Simulation summary

When MnFe₁₁Ir₄ (Pm3̄m) (biaxially strained by +0.8% in the (001) plane) is calculated with DFT (r2SCAN), the net spin moment is 2.44 Bohr magnetons per atom.

We ran r2SCAN+D3(BJ)-ATM on C8H12O4 (P-1) (at 4 GPa) and found that its directionally averaged hole effective mass (harmonic mean) is 2.046 m_0.

We ran rev-vdW-DF2 on rocksalt hafnium mononitride (Fm3̄m) and found that its elastic stiffness constant C44 is 114.0 GPa, its Poisson's ratio (Hill) is 0.261, its vL (polycrystal) is 5.937 km s⁻¹, its isotropic aggregate VS is 3.378 km s⁻¹ and its Debye temperature from elastic wave velocities is 496.4 K. In the lab, it shows a C44 of 150 GPa (295 K, neutron scattering), a Poisson's ratio of 0.28 (sound velocity) and a Debye temperature of 421 K (B1, calorimetric, computed per mole of metal atoms, not per mole of all atoms, low-temperature specific heat).

When CuNCO (Cm) (+1.2% [010] uniaxial strain) is calculated with DFT (r2SCAN) (remark: doubtful), the directionally averaged hole effective mass (harmonic mean) is 3.527 m_0.